First-principles data

Task: estimate the HSE06 result for Pt3Co2 (Cmmm).
Answer: magnetization M 1.1 μ_B/atom

Q: What does optPBE-vdW give for BaMgCo5P2 (P4/mmm)?
A: The magnetization M is 0.3 μ_B/atom.

Q: What does r2SCAN give for Sr2CrReO6 (Fm-3m) (remark: doubtful)?
A: The magnetization M is 0.1 μ_B/atom.
Experiment gives Sr2CrReO6 (Fm-3m) a saturation moment per atom of 0.129 μB (film, magnetometry).

Task: estimate the PBEsol result for Nb2CrFe3 (P63/mmc).
Answer: magnetization M 0.3 μ_B/atom

Q: What does PBEsol give for PdNi3 (I4/mmm)?
A: The magnetization M is 0.6 μ_B/atom.
In the lab, Ni0.75Pd0.25 (alloy, Fm-3m) shows a saturation moment per atom of 0.59 μB.

Q: What does LDA give for Mg6MnAs2 (P-62m) (+1.5% [0001] uniaxial strain)?
A: The magnetization M is 0.4 μ_B/atom.

Q: What does r2SCAN+rVV10 give for Cr3AlN2 (P63/mmc)?
A: The magnetization M is 1.2 μ_B/atom.

Task: estimate the HSE06 result for MnReIr8 (P4/m) (magnetic ordering: UUD).
Answer: magnetization M 0.1 μ_B/atom

Task: estimate the r2SCAN result for CoTiCl6 (R-3).
Answer: magnetization M 0.4 μ_B/atom

Q: What does PBEsol give for Ba2UMnS6 (Fm-3m)?
A: The magnetization M is 0.5 μ_B/atom.

Task: estimate the LDA result for MgVI4 (C2/m) (parallel (FM) spin order).
Answer: magnetization M 0.5 μ_B/atom

Q: What does rMS-RPBEl give for Mn3O (P6322) (on the lattice of Mn3N) (remark: doubtful: the cells may be in different spin or electronic states, so their differences needn't come from the stated change)?
A: The magnetization M is 1.3 μ_B/atom.

Task: estimate the PBEsol result for Ti2Ag3 (I4/mmm).
Answer: magnetization M 0.3 μ_B/atom

Task: estimate the PBEsol result for Cr3Au5 (Cmmm) (remark: not the ground state).
Answer: magnetization M 1.5 μ_B/atom

Task: estimate the AM05 result for Cr3Au (Pm-3n) (keeping the V3Au lattice).
Answer: magnetization M 0.0 μ_B/atom

Q: What does rMS-RPBEl give for VTi3S4Te4 (P3m1)?
A: The magnetization M is 0.1 μ_B/atom.

Q: What does PBEsol give for Cr2TiVN4 (Cm) (on the lattice of Cr2TiNbN4)?
A: The magnetization M is 0.0 μ_B/atom.

Q: What does r2SCAN give for Fe2PdPtTe8 (C2/m) (remark: doubtful: the run may have ended in a false, metastable or unconverged electronic or spin state)?
A: The magnetization M is 0.2 μ_B/atom.

Q: What does WC give for YFe2C6 (P6/mmm) (keeping the YFe2O6 lattice)?
A: The magnetization M is 0.4 μ_B/atom.

Task: estimate the v2-sregTM result for MnPd2Ga (I4/mmm).
Answer: magnetization M 1.0 μ_B/atom

Q: What does r2SCAN give for Mo4Co3Ir3 (P3m1)?
A: The magnetization M is 0.5 μ_B/atom.

Task: estimate the r2SCAN result for CsK2Cr3Te6 (C2/m) (spins ferromagnetic).
Answer: magnetization M 0.8 μ_B/atom

Task: estimate the HSE06 result for Ti4TaCrC4 (P3m1).
Answer: magnetization M 0.3 μ_B/atom

Task: estimate the PBEsol result for LiMgCoPb (F-43m) (remark: doubtful).
Answer: magnetization M 0.1 μ_B/atom

Q: What does HISS give for CoCu3 (Cmcm) (↑↑↓↓)?
A: The magnetization M is 0.0 μ_B/atom.

Task: estimate the optPBE-vdW result for Np2Rh2Sn (P4/mbm).
Answer: magnetization M 1.4 μ_B/atom

Q: What does PBEsol+SOC give for B2 MnRh?
A: The magnetization M is 2.0 μ_B/atom.

Q: What does LDA give for FeTaNbO6 (Cm) (magnetic ordering: UUD)?
A: The magnetization M is 0.1 μ_B/atom.

Task: estimate the r2SCAN result for MnNi (P4/mmm) (keeping the MnPd lattice).
Answer: magnetization M 0.0 μ_B/atom

Task: estimate the PBEsol result for manganese distannide (I4/mcm) (+1.6% [001] uniaxial strain).
Answer: magnetization M 0.7 μ_B/atom

Task: estimate the LDA (VWN) result for HfFe2In (P4/mmm).
Answer: magnetization M 0.2 μ_B/atom

Q: What does r2SCAN give for iron monoboride (Pnma) (FM)?
A: The magnetization M is 0.9 μ_B/atom.
When FeB (FeB type, Pnma) is measured, the saturation moment per atom is 0.56 μB (bulk magnetic measurements).